{"formula": "AgSnGaF₆", "sg": "P3", "case": "(0001) biaxial strain, ε = -3%", "xc": "LDA", "computed minimum direct band gap [eV]": 3.588}
{"formula": "BaSiN₂", "sg": "I4̄2d", "case": "(110) biaxial strain, ε = +1.6%", "measured": "unstrained BaSiN2 (Cmce): optical gap = 4.1 eV (roughly, at an unstated temperature)", "xc": "evGW0@r²SCAN", "computed minimum direct band gap [eV]": 3.761}
{"formula": "ordered In₀.₅Ga₀.₂₅Al₀.₂₅P", "sg": "I4̄2m", "xc": "HSE06", "computed minimum direct band gap [eV]": 2.194}
{"formula": "ordered Sc₀.₅In₀.₂₅Al₀.₂₅N", "sg": "P3m1", "xc": "HSE06", "computed minimum direct band gap [eV]": 2.860}
{"formula": "chalcopyrite magnesium silicon arsenide", "measured": "band gap = 1.83 eV", "xc": "PBE0", "computed minimum direct band gap [eV]": 2.465}
{"formula": "Mg₂Cd₃ZnTe₆", "sg": "C222", "xc": "HSE06", "computed minimum direct band gap [eV]": 2.133}
{"formula": "HAlS₂", "sg": "R3m", "xc": "LDA", "computed minimum direct band gap [eV]": 3.270}
{"formula": "orthorhombic cadmium stannate", "xc": "GW (G0W0 from HSE06)", "computed minimum direct band gap [eV]": 2.200}
{"formula": "ordered CdS₀.₂Se₀.₈", "sg": "R3m", "xc": "r²SCAN+D3(BJ)-ATM+SOC", "computed minimum direct band gap [eV]": 0.968}
{"formula": "ordered Ga₀.₂Al₀.₈P₀.₈Sb₀.₂", "sg": "R3m", "xc": "r2SCAN", "computed minimum direct band gap [eV]": 0.544}
{"formula": "ordered Sc₀.₂₅In₀.₅Al₀.₂₅N", "sg": "Cmmm", "case": "uniaxial [001] strain of -2%", "xc": "TASK", "computed minimum direct band gap [eV]": 1.976}
{"formula": "MgAg2SnSSe3", "sg": "Cm", "xc": "MS2", "computed minimum direct band gap [eV]": 0.504}